According to r²SCAN+rVV10, CePu₂I₆ (C2/m) has a site-resolved magnetic moment (Ce) of 1.43 Bohr magnetons and a site-resolved magnetic moment (Pu) of 5.45 Bohr magnetons.

At the r²SCAN+U level, Sr₁₀CoFe₄Mo₅O₃₀ (P1) shows a site-resolved magnetic moment (Co) of -2.61 Bohr magnetons.

At the r2SCAN meta-GGA level, LiEuSiO₄ (P2₁/c) shows a site-resolved magnetic moment (Eu) of 5.96 Bohr magnetons.

At the r2SCAN meta-GGA level, MnPd₉Te₂ (P4/mmm) shows a site-resolved magnetic moment (Mn) of 4.25 Bohr magnetons.

At the r²SCAN+U+rVV10 level, SrFe₃Cl₁₂ (R3c) shows a site-resolved magnetic moment (Fe) of 3.81 Bohr magnetons.

At the r²SCAN+U level, NiInO₃ (Pnma) shows a site-resolved magnetic moment (Ni) of 1.16 Bohr magnetons.

According to r2SCAN meta-GGA, FePtCu (P2₁/m) has a site-resolved magnetic moment (Fe) of 3.20 Bohr magnetons, a site-resolved magnetic moment (Pt) of 0.31 Bohr magnetons and a site-resolved magnetic moment (Cu) of 0.05 Bohr magnetons.

At the r²SCAN+U level, MgNiMnO(PO₄)₂ (Pnma) shows a site-resolved magnetic moment (Ni) of -1.69 Bohr magnetons and a site-resolved magnetic moment (Mn) of 2.33 Bohr magnetons.

At the r2SCAN meta-GGA level, Yb5Ru2O12 (C2/m) shows a site-resolved magnetic moment (Ru) of -1.31 Bohr magnetons.

According to r²SCAN+U, CaNiMnO(PO₄)₂ (Pnma) has a site-resolved magnetic moment (Ni) of -1.70 Bohr magnetons and a site-resolved magnetic moment (Mn) of 2.35 Bohr magnetons.

According to r²SCAN+rVV10, Y₆NiSb₂ (P6̄2m) has a site-resolved magnetic moment (Ni) of 0.22 Bohr magnetons.

At the r2SCAN meta-GGA level, FePt₃ (I4/mmm) shows a site-resolved magnetic moment (Fe) of 3.48 Bohr magnetons. Experiment gives FePt3 (Pm-3m) an ordered moment of 3.3 μB (for Fe, in the phase with alternating ferromagnetic (110) sheets, on a bulk sample).